1. La3SbO3 (C2/m): r2SCANh cell volume per atom 22.1 Å³ per atom [measured: volume = 22.02 Å³/atom (293 K, diffraction)]
2. Lu2O4 (C2/m): r2SCAN meta-GGA cell volume per atom 12.1 Å³ per atom